Computed values

orthorhombic PtTaSi [Pnma] (+1.5% biaxial (001) strain at constant perpendicular cell length) was studied in TASK, where its electronic density of states near the Fermi level (within about 0.4 eV) equals 0.453 states/eV per atom.
orthorhombic In2Au4SbBi [Cccm] was studied in PBEsol (remark: doubtful), where its electronic density of states near the Fermi level (within about 0.4 eV) equals 0.406 states/eV per atom.
Mg5Ag6Al [Immm] (on the lattice of Mg5Ag6In) was studied in r²SCAN, where its electronic density of states near the Fermi level (within about 0.4 eV) equals 0.260 states/eV per atom, its G_Hill equals 28.39 GPa, its E_VRH equals 74.18 GPa, its Voigt-Reuss-Hill Poisson ratio ν_VRH equals 0.306, its polycrystalline longitudinal sound velocity equals 4.105 km/s and its vt (polycrystal) equals 2.168 km/s.
monoclinic SnCuAgTe3 [P2_1/m] (-0.8% strain applied along the [100] axis) was studied in HSE06, where its electronic density of states near the Fermi level (within about 0.4 eV) equals 0.358 states/eV per atom.
Within r²SCAN, tetragonal W5Si3 (under 12 GPa pressure) is found to have an electronic density of states near the Fermi level (within about 0.4 eV) of 0.501 states/eV per atom.
monoclinic W3CrV8 [C2/m] was studied in HSEsol, where its electronic density of states near the Fermi level (within about 0.4 eV) equals 0.880 states/eV per atom.
hexagonal In5C3As [P6_3mc] was studied in PBEsol, where its electronic density of states near the Fermi level (within about 0.4 eV) equals 0.146 states/eV per atom.
NiPdGe2O8 [Imm2] was studied in r²SCAN (remark: doubtful: the average over energy may be far from the value at the Fermi level itself, and can even change the other way), where its electronic density of states near the Fermi level (within about 0.4 eV) equals 0.212 states/eV per atom.
monoclinic Al12MoNb2 [Cm] was studied in r²SCAN, where its electronic density of states near the Fermi level (within about 0.4 eV) equals 0.419 states/eV per atom.
triclinic MnCu2AgSe4 [P1] was studied in r²SCAN, where its electronic density of states near the Fermi level (within about 0.4 eV) equals 0.666 states/eV per atom, its spin polarization P close to the Fermi level equals 28.41 %, its largest on-site spin moment equals 3.817 Bohr magnetons and its energy relative to the I-42m ordering equals 7.319 meV per atom.
Within rev-vdW-DF2, W4PtS10 [C2/m] is found to have an electronic density of states near the Fermi level (within about 0.4 eV) of 0.282 states/eV per atom.
La2NiPtGa4Al8 [I4/mmm] was studied in vdW-DF3-opt1, where its electronic density of states near the Fermi level (within about 0.4 eV) equals 0.224 states/eV per atom.
Within MS-B86bl, tetragonal SnZn8Sr4GeSi6 [I-42m] (under 5 GPa pressure) is found to have an electronic density of states near the Fermi level (within about 0.4 eV) of 0.167 states/eV per atom.
Within vdW-DF-cx, monoclinic PbAs [C2/m] is found to have an electronic density of states near the Fermi level (within about 0.4 eV) of 0.227 states/eV per atom.
Within mBEEF, orthorhombic GaAlAg2Mg12 [Cmmm] (biaxially strained by -0.5% in the (001) plane) is found to have an electronic density of states near the Fermi level (within about 0.4 eV) of 0.366 states/eV per atom.
Within LDA, tetragonal BiFeO4 [I4_1/a] (under 3 GPa pressure) is found to have an electronic density of states near the Fermi level (within about 0.4 eV) of 0.317 states/eV per atom, a spin polarization P close to the Fermi level of 73.75 % and a largest on-site spin moment of 2.596 Bohr magnetons.
Within PBEsol, hexagonal Cu15Ir [P-6m2] is found to have an electronic density of states near the Fermi level (within about 0.4 eV) of 0.431 states/eV per atom, a G_Hill of 55.51 GPa, an E_VRH of 150.8 GPa, a C11 of 255.5 GPa, a C12 of 162.1 GPa and a C13 of 116.1 GPa.
Within PBEsol, Co2Ni9As [P4/mmm] (-1.6% biaxial strain in the (001) plane) is found to have an electronic density of states near the Fermi level (within about 0.4 eV) of 1.265 states/eV per atom, a spin polarization P close to the Fermi level of -57.66 %, a largest on-site spin moment of 1.691 Bohr magnetons, a ΔE vs. the undeformed cell of 5.247 meV per atom and an average in-plane stress (σxx + σyy)/2 (tensile > 0) of -5.193 GPa.
monoclinic ordered BaSn0.75Ge2.25 [Cm] (uniaxially strained by +1.6% along [001], zero transverse strain) was studied in PBEsol, where its electronic density of states near the Fermi level (within about 0.4 eV) equals 0.434 states/eV per atom, its ΔE vs. the undeformed cell equals 1.770 meV per atom and its longitudinal stress in uniaxial tension (+) or compression (−) equals 1.331 GPa.
trigonal Ni7IrGe4 [P-3m1] was studied in r²SCAN, where its electronic density of states near the Fermi level (within about 0.4 eV) equals 0.531 states/eV per atom.
monoclinic Ge5Se7 [C2/m] was studied in r2SCAN-L (remark: doubtful), where its electronic density of states near the Fermi level (within about 0.4 eV) equals 0.268 states/eV per atom.
rhombohedral CoFe3Ir4Sr8 [R3m] was studied in LDA, where its electronic density of states near the Fermi level (within about 0.4 eV) equals 0.941 states/eV per atom, its spin polarization P close to the Fermi level equals -35.34 % and its largest on-site spin moment equals 2.241 Bohr magnetons.
orthorhombic RuTiSi [Pnma] (-4.5% biaxial (001) strain at constant perpendicular cell length) was studied in PBEsol, where its electronic density of states near the Fermi level (within about 0.4 eV) equals 0.550 states/eV per atom, its ΔE vs. the undeformed cell equals 85.21 meV per atom and its average in-plane stress (σxx + σyy)/2 (tensile > 0) equals -23.97 GPa.
Within LDA, monoclinic ordered WGe0.75Si1.25 [Cm] (biaxially strained by +2.4% in the (010) plane) is found to have an electronic density of states near the Fermi level (within about 0.4 eV) of 0.210 states/eV per atom.
Within PBEsol, triclinic WCuO4 [P-1] (under 1.5 GPa pressure) is found to have an electronic density of states near the Fermi level (within about 0.4 eV) of 0.436 states/eV per atom.
Within rVV10, orthorhombic ReTa3S6Se2 [Imm2] (biaxially strained by +1.5% in the (010) plane) is found to have an electronic density of states near the Fermi level (within about 0.4 eV) of 0.396 states/eV per atom, a ΔE vs. the undeformed cell of 6.223 meV per atom and an average in-plane stress (σxx + σyy)/2 (tensile > 0) of 3.246 GPa.
Within AM05, tetragonal Ag3Mn [P4/mmm] (shear strain of +3.6% between the [110] and [001] directions) is found to have an electronic density of states near the Fermi level (within about 0.4 eV) of 0.584 states/eV per atom and a largest on-site spin moment of 4.184 Bohr magnetons.
trigonal V2Mo3HfN6 [P3m1] was studied in r2SCAN+rVV10, where its electronic density of states near the Fermi level (within about 0.4 eV) equals 0.435 states/eV per atom.
tetragonal Ta2PtO6 [P4_2/mnm] was studied in EV93 (remark: doubtful: a missing or small moment may come from starting with too little spin, or none), where its electronic density of states near the Fermi level (within about 0.4 eV) equals 0.440 states/eV per atom.
spinel V2MgO4 [Fd-3m] was studied in PBEsol (remark: not the ground state), where its electronic density of states near the Fermi level (within about 0.4 eV) equals 0.649 states/eV per atom, its spin polarization P close to the Fermi level equals 72.52 % and its largest on-site spin moment equals 1.699 Bohr magnetons. When it is measured, the ordered moment is 0.47 μB (for V, the component along c, at a low temperature, by neutron diffraction, on a single crystal).
Within PBEsol, NpSi3 [P4/mmm] (+0.8% biaxial strain in the (001) plane) is found to have an electronic density of states near the Fermi level (within about 0.4 eV) of 1.136 states/eV per atom, a largest on-site spin moment of 2.420 Bohr magnetons, a ΔE vs. the undeformed cell of 1.802 meV per atom and an average in-plane stress (σxx + σyy)/2 (tensile > 0) of 2.207 GPa.
Within optPBE-vdW, rhombohedral CuSr8N4 [R-3m] is found to have an electronic density of states near the Fermi level (within about 0.4 eV) of 0.279 states/eV per atom.